First-principles data

Task: estimate the r2SCAN meta-GGA result for TbNiRhAs2 in P4/nmm.
Answer: bulk modulus 148 GPa

Task: estimate the r2SCAN+rVV10 result for anatase TiO2.
Answer: magnetic moment 0.00 μB/atom

Task: estimate the r2SCAN+rVV10 result for Al8Cr7Se20 in R3m.
Answer: energy of exfoliation 15.9 meV/Å^2

Q: What does DFT (PBEsol) give for SrIr2BeB in P4/mmm?
A: The ΔEf is -0.49 eV per atom.

Task: estimate the r2SCAN meta-GGA result for a (111)-oriented NaSrScMoO6 surface in Pc.
Answer: specific surface energy 1.24 J/m^2

Q: What does r2SCAN+rVV10 give for cubic BaNbO3?
A: The ρ is 6.76 g/cm3, the decomposition energy ΔEd (compound minus competing phases) is -25 meV atom⁻¹, the cohesion energy is 6.70 eV per atom and the density of states at the Fermi level is 0.25 per eV per atom.

Q: What does r2SCAN+rVV10 give for Er10ZrCoNi7Bi11 in P1?
A: The ΔEf is -0.77 eV per atom.

Q: What does HSE06 hybrid DFT give for GaGe2P in R3m?
A: The calculated VBM–CBM gap is 1.16 eV.

Q: What does HSE06 hybrid DFT give for NiTi11O24 in Immm?
A: The ρ is 4.40 g/cm3 and the decomposition energy ΔEd (compound minus competing phases) is 80 meV atom⁻¹.

Task: estimate the HSE06 hybrid DFT result for scheelite-type ZrSiO4.
Answer: HSE06 bulk modulus 249 GPa, shear modulus (HSE06) 116 GPa and Young's modulus E from the HSE06 hybrid functional 300 GPa
As measured, ZrSiO4 (zircon, I41/amd) has a bulk modulus of 225 GPa, a shear modulus of 98.5 GPa (293 K, resonant ultrasound spectroscopy) and a Young's modulus of 206 GPa.

Task: estimate the r2SCAN meta-GGA result for Mg3AsN in Ibca.
Answer: volume 17.7 A^3/atom

Q: What does r2SCAN meta-GGA give for Ba10(AsO4)6(O2) in P-3?
A: The shear modulus G is 26 GPa and the Young's modulus is 68 GPa.

Q: What does r2SCAN+U give for a (010)-oriented Ca2Ti5O9 surface in Pmm2 (remark: with the H2O split)?
A: The adsorption energy of H2O at a cation site is -1.89 eV and the CO adsorption energy minus H2O adsorption energy on a metal/metalloid cation is 1.42 eV.

Q: What does r2SCAN meta-GGA give for Li6UZr2N6 in P-31m?
A: The bulk modulus is 131 GPa.

Q: What does r2SCAN+rVV10 give for NaAlTeS in C2/c?
A: The magnetic moment is 0.00 μB/atom.

Task: estimate the r2SCAN+D4 result for Y4Th3Te12 in Cm.
Answer: ρ 6.03 g/cm3

Q: What does r2SCAN meta-GGA give for RbNaLiTlF6 in C2/c?
A: The ΔEf is -2.61 eV per atom.

Q: What does r2SCAN meta-GGA give for Cu2Cd5GaS8 in P-42m (remark: the magnetic order is undecided)?
A: The magnetic moment is 0.06 μB/atom.

Q: What does r2SCAN meta-GGA give for Zr2BS in P63/mmc?
A: The magnetic moment is 0.00 μB/atom.

Task: estimate the r2SCAN+U result for La2Cu2O5 in Pm.
Answer: magnetic moment 0.00 μB/atom

Q: What does r2SCAN meta-GGA give for NaSc7Ta4WC9F6 in Cm?
A: The ΔEf is -1.78 eV per atom.

Q: What does r2SCAN meta-GGA give for La2ScZrN4 in Pmma?
A: The ρ is 6.76 g/cm3, the decomposition energy ΔEd (compound minus competing phases) is 78 meV atom⁻¹, the cohesion energy is 6.33 eV per atom and the density of states at the Fermi level is 0.23 per eV per atom.

Task: estimate the r2SCAN meta-GGA result for CuZn2Al in Pmm2 (partner: Cu(111), face: (1 0 0)).
Answer: adhesion work on the Cu(111) surface (r2SCAN meta-GGA) 2.29 J/m^2 and wetting ratio Wad/2γ with Cu(111) (r²SCAN) 0.73

Task: estimate the r2SCAN meta-GGA result for a (0001)-oriented TaNbC surface in P3m1.
Answer: specific surface energy 2.88 J/m^2

Q: What does r2SCAN meta-GGA give for MgGa2GeO6 in R3?
A: The volume is 9.6 A^3/atom.

Q: What does r2SCAN meta-GGA give for a (110)-oriented Heusler Co2TiSn surface in Fm-3m (remark: on (110), nearest to Co and Ti)?
A: The energy of dissociatively adsorbed NH3 with adjacent fragments, using the r²SCAN functional is -1.34 eV.

Q: What does r2SCAN meta-GGA give for Mg15Hf16OsN32 in P-4m2 (temperature: 300, carriers: holes, doping: 19)?
A: The hole drift mobility along the second-best axis at room temperature from AMSET is 15 cm2/V·s, the polar optical phonon (POP) fraction of intrinsic hole scattering at room temperature is 75 %, the hole POP scattering rate at room temperature (undoped crystal) is 30.3 per ps, the hole mobility at p = 10¹⁹ cm⁻³ and 300 K (AMSET) is 10 cm2/V·s, the electrical conductivity σ computed with AMSET for 10¹⁹ cm⁻³ hole doping at room temperature is 16 S/cm and the maximum p-type power factor along the best axis at room temperature from AMSET is 13.9 μW/(cm K²).

Task: estimate the r2SCAN meta-GGA result for a (301)-oriented NbMnCo surface in Imma.
Answer: specific surface energy 2.76 J/m^2

Q: What does r2SCAN meta-GGA give for RbZr3Ir3Pt2AlAs3 in R3m?
A: The volume is 20.1 A^3/atom.

Task: estimate the r2SCAN+rVV10 result for RhTe2 in Pnma.
Answer: ρ 8.32 g/cm3, decomposition energy ΔEd (compound minus competing phases) 27 meV atom⁻¹, cohesion energy 4.06 eV per atom and density of states at the Fermi level 0.37 per eV per atom
Experimentally, RhTe2 (pyrite, Pa-3) has a density of 8.89 g/cm³ (polycrystal, X-ray density from lattice parameter).

Q: What does r2SCAN meta-GGA give for Na3Ti3Mo4Si4N16 in P3m1?
A: The volume is 10.6 A^3/atom.

Task: estimate the r2SCAN+rVV10 result for Li14Cu12Te13 in R3.
Answer: magnetic moment 0.00 μB/atom